DFT results

When P2 Rh3 Si1 Ti3 [P-62m] is calculated with r2SCAN+rVV10, the volume is 14 Å³ per atom.
We ran AMSET without the carriers' screening of phonons (r2SCAN's bands fitted to HSE06's, with spin-orbit coupling) on As16 Hg3 Mg1 [P1] (temperature: 600, bands: hse06, carriers: holes, doping: 19) and found that its mobility of holes at 600 K by AMSET is 7 cm²/(V s), its mobility of holes at 600 K by AMSET along the second-best axis is 5 cm²/(V s), its share of polar phonons in the pure crystal's scattering of holes at 600 K is 73 %, its rate at which polar phonons scatter holes in the pure crystal at 600 K is 134.4 per ps, its mobility with 10¹⁹ holes per cm³ at 600 K by AMSET is 6 cm²/(V s) and its conductivity with 10¹⁹ holes per cm³ at 600 K by AMSET is 10 S/cm.
When palladium disulfide (PdS2) [R-3m] is calculated with r2SCAN+rVV10, the bulk modulus is 43 GPa.
We ran DFT-r2SCAN on Ga2 P4 Sn1 Zn1 [Pmn21] and found that its formation energy is -0.4 eV per atom.
When Al1 N1 O2 Si1 [Pca21] is calculated with DFT-r2SCAN, the bulk modulus is 109 GPa.
We ran r2SCANh on Cs2Ge4O9 [P63/m] and found that its calculated least direct gap is 4.69 eV, its density is 5.22 g/cm³ and its energy above competing phases is -9 meV/atom.
We ran DFT-r2SCAN on kagome Fe3Sn2 [R-3m] and found that its largest atomic moment is 2.64 μB, its magnetisation is 1.04 T, its size of the spin polarisation at Fermi level is 23 % and its lead of parallel spins over the best other order is 10 meV per magnetic atom. In experiments on it, the ordered moment is 2.02 μB (rhombohedral, for Fe, 4.2 K) and the net moment is 1.18 μB/atom (roughly, at 5 K).
We ran r2SCAN+U on manganotapiolite (manganese tantalate) (remark: without LO-TO splitting) and found that its highest zone-center phonon is 882 cm⁻¹.
When ZnAs2 [P21/c] is calculated with DFT-HSE06, the calculated band gap is 0.9 eV. In experiments on ZnAs2 (P21/c), the band gap is 1.05 eV (a direct gap, at an unstated temperature, from exciton absorption spectra).
When Ba1 Sn19 Sr3 Zn4 [R3] is calculated with Boltzmann equation in r2SCAN+rVV10, the share of the lattice thermal conductivity that is tunnelling between modes in r2SCAN with dispersion forces at 300 K is 53 %, the ratio of the best direction's lattice thermal conductivity to the worst's at 300 K by the Boltzmann equation in r2SCAN is 1.03, the lattice thermal conductivity in its worst direction at 300 K by the Boltzmann equation in r2SCAN is 0.31 W/(m K), the mean width of the phonons, as a share of their frequency, in r2SCAN with dispersion forces at 300 K is 5.2 % and the mean lattice thermal conductivity at 300 K by the Boltzmann equation in r2SCAN is 0.31 W/(m K).
When sodium disilicate (Na2Si2O5) [P21] is calculated with DFT-r2SCAN, the bulk modulus is 50 GPa.
When boron nitride (BN) [F-43m] (element: B, hole: whole) is calculated with r2SCAN, with a whole hole, the first inflection of the B K edge with a whole hole is 194.2 eV, the first peak of the B K edge with a whole hole is 195.6 eV, the cross-section at the first peak of the B K edge with a whole hole is 8.340 Mb and the tallest peak of the B K edge with a whole hole is 195.6 eV.
We ran DFT-r2SCAN on the (20-21) surface of BaPt3Zn2 [P6/mmm] and found that its work function is 3.5 eV.
We ran optB86b-vdW on galena (lead sulphide) and found that its density is 7.52 g/cm³ and its energy above competing phases is -282 meV/atom. In the lab, PbS (Fm-3m) shows a density of 7.6 g/cm³ (rock salt, 300 K).
When Cs2AlRe(CN)6 [Fm-3m] is calculated with r2SCAN+rVV10, the volume is 17 Å³ per atom.
When Mg1 O2 Zn1 [Pna21] is calculated with Boltzmann equation in r2SCAN, the share of the lattice thermal conductivity that is tunnelling between modes at 300 K by the Boltzmann equation in r2SCAN is 1.00 %, the ratio of the best direction's lattice thermal conductivity to the worst's at 300 K by the Boltzmann equation in r2SCAN is 1.19, the lattice thermal conductivity in its worst direction at 300 K by the Boltzmann equation in r2SCAN is 23.78 W/(m K), the mean width of the phonons, as a share of their frequency, at 300 K by the Boltzmann equation in r2SCAN is 0.86 %, the mean lattice thermal conductivity at 300 K by the Boltzmann equation in r2SCAN is 25.41 W/(m K) and the mean lattice thermal conductivity in r2SCAN at 300 K in grains of 20 nm is 5.9 W/(m K).